compound; space group; functional; cell volume per atom [Å³/atom]; measured
Ti3ZnN; Pm-3m; r2SCAN; 14; -
Th2N2S; P-3m1; r2SCAN; 19; -
tetragonal perovskite RbTaO3; P4mm; r2SCAN; 13; RbTaO3 (C2/m): volume = 16.53 Å³/atom (diffraction)
Tm₃SiN; No. 74; r2SCAN; 19; -
K₃MnO₃I; No. 176; r2SCAN; 24; -
Li2PbO2; Pmn21; r2SCAN; 14; -
EuAlSiN₃; No. 4; r2SCAN; 12; -
Tl3MoCl5; C2; r2SCAN+U+rVV10; 29; -
PdPtZn₂Sb₂; No. 115; r2SCAN; 19; -
Na2NiFeO4; P-1; r2SCAN; 10; -
CsSrBrCl2; P42/mcm; r2SCAN+rVV10; 37; -
Cs3PdH3; P4/mmm; r2SCAN; 29; -
ScV2H7; P4/nmm; r2SCAN; 7; -
MnFePd3; I41/amd; r2SCAN; 14; -
SiHBr3; P212121; r2SCAN+D4; 29; -
Li₂EuBe₂Ge₂; No. 166; r2SCAN+rVV10; 17; -
Zn2Al2TaN5; P21; r2SCAN; 12; -
Ni₈Zn₂Al₃Si₃; No. 146; PBE; 12; -
Ga₂ZrS₄; No. 156; r2SCAN+rVV10; 22; -
Sr₂FeIrO₆; No. 12; r2SCAN; 13; -
Eu₂BeSi₃; No. 69; r2SCAN; 20; -
Ca₂YF₇; No. 15; PBEsol; 13; -
CsAuSe₃; No. 15; r2SCAN+rVV10; 31; volume = 31.67 Å³/atom (diffraction)
Hf3Ni2Os3B2; Cmmm; r2SCAN; 13; -